Calculated properties

crystal & symmetry & method & mean atomic volume [A^3/atom] & experiment \\
\hline
GeSe2 & I-42d & r²SCAN & 28.3 & - \\
β-GeS2 & P21/c & r2SCAN+rVV10 & 25.8 & volume 25.78 Å³/atom (diffraction) \\
Co-Ni compound Co5Ni3 & Cmmm & r²SCAN & 10.7 & - \\
MgP2 (magnesium phosphide) & C2/m & r2SCAN+rVV10 & 20.2 & - \\
Bi2O2Se & I4/mmm & r2SCAN+rVV10 & 18.4 & volume 18.49 Å³/atom (diffraction) \\
Ba-Zn-In compound Ba3ZnIn & Pmc2_1 & r²SCAN & 42.7 & - \\
MgZnSiTe4 & I-4 & r²SCAN & 31.4 & - \\
Cu-In compound Cu3In2 & P-3m1 & r²SCAN & 16.6 & - \\
Mg2Ga2Te2Se3 & P-3m1 & rev-vdW-DF2 & 26.3 & - \\
Ti-Tl compound Ti3Tl & I4/mmm & r²SCAN & 18.4 & - \\
Pr2Au3Sb (praseodymium gold antimonide) & Pmm2 & r²SCAN & 25.0 & - \\
Mn3GeC & Pm-3m & r²SCAN & 12.8 & Mn3GeC (I4/mcm): volume 11.68 Å³/atom (diffraction) \\